VPt2Be in P4/mmm by r²SCAN => volume 12.9 Å³ per atom
La2H4Se in R-3m, no. 166 by r²SCAN => volume 15.4 Å³ per atom
Hg8Bi in P-1 by r²SCAN => volume 27.9 Å³ per atom
Gd2Ni3Si in P63/mmc, no. 194 by r²SCAN => volume 15.6 Å³ per atom
MgGa8V7O24 in P-3m1 by r2SCAN+U => volume 10.3 Å³ per atom
strontium oxyorthosilicate (Sr3SiO5) in I4/mcm, no. 140 by r²SCAN => volume 14.2 Å³ per atom; vs experiment: Sr3SiO5 (P4/ncc): volume = 14.32 Å³/atom (diffraction)
AcBi3S6 in P21/m by r²SCAN => volume 26.6 Å³ per atom
La6FeSn2 in Fm-3m by r²SCAN => volume 30.9 Å³ per atom
HfSbTe in Immm, no. 71 by r²SCAN => volume 25.4 Å³ per atom
Hf3Al3C5 in P63/mmc by r²SCAN => volume 11.9 Å³ per atom
ReFeSi in P3m1, no. 156 by r²SCAN => volume 12.5 Å³ per atom
Zr5Co4Ni in C2/m, no. 12 by r²SCAN => volume 16.4 Å³ per atom
Mg2Pd5Cu in Pbam by r²SCAN => volume 14.8 Å³ per atom
orthorhombic perovskite lead(II) zirconate in Pbam, no. 55 by BEEF-vdW => volume 14.8 Å³ per atom; vs experiment: volume = 14.27 Å³/atom (100 K, diffraction)
RuRh36Sn23 in R3, no. 146, without spin polarization by r²SCAN => volume 17.7 Å³ per atom
Fe3P in I-4 by r²SCAN => volume 11.4 Å³ per atom
Pb8Zr4Ti3SiO24 in I4mm, no. 107 by r2SCANh => volume 13.1 Å³ per atom
yttrium dioxycarbonate (Y2O2(CO3)) in Cmcm, no. 63 by r²SCAN => volume 12.1 Å³ per atom
Te6O11Cl2 in Cmcm by r2SCAN+rVV10 => volume 16.0 Å³ per atom; vs experiment: Te6O11Cl2 (P21/m): volume = 16.12 Å³/atom (diffraction)
AgCuZnSnS4 in I-4 by r2SCAN+rVV10 => volume 21.0 Å³ per atom
C15 SrPd2 by r²SCAN => volume 20.2 Å³ per atom; vs experiment: volume = 19.97 Å³/atom (diffraction)
Co16ZnSi15 in Fm-3m by r²SCAN => volume 10.5 Å³ per atom
LiHf5Te10 in P-1 by r2SCAN+rVV10 => volume 29.4 Å³ per atom
Cu11Sb3 in Amm2 by r²SCAN => volume 14.0 Å³ per atom; vs experiment: volume = 13.92 Å³/atom (diffraction)
3R-copper scandium oxide by r²SCAN => volume 12.7 Å³ per atom; vs experiment: volume = 12.75 Å³/atom (diffraction)
FeSb3O7 in P21, no. 4 by r2SCAN+rVV10 => volume 12.9 Å³ per atom
CaLaPt in P4/mmm, no. 123 by r²SCAN => volume 33.3 Å³ per atom
dihafnium nitride (Hf2N) in P42/mnm, no. 136 by r²SCAN => volume 15.4 Å³ per atom
Ni21Ga2B6 in Fm-3m, no. 225 by r²SCAN => volume 9.6 Å³ per atom
Ba(VO)2(AsO4)2 in Cc, no. 9 by r2SCAN+U => volume 13.1 Å³ per atom
Mg8Hg8Zn16OS31 in Cm, no. 8 by r2SCANh => volume 21.4 Å³ per atom
Pb4Bi2S7 in Cmcm by r2SCAN+rVV10 => volume 26.0 Å³ per atom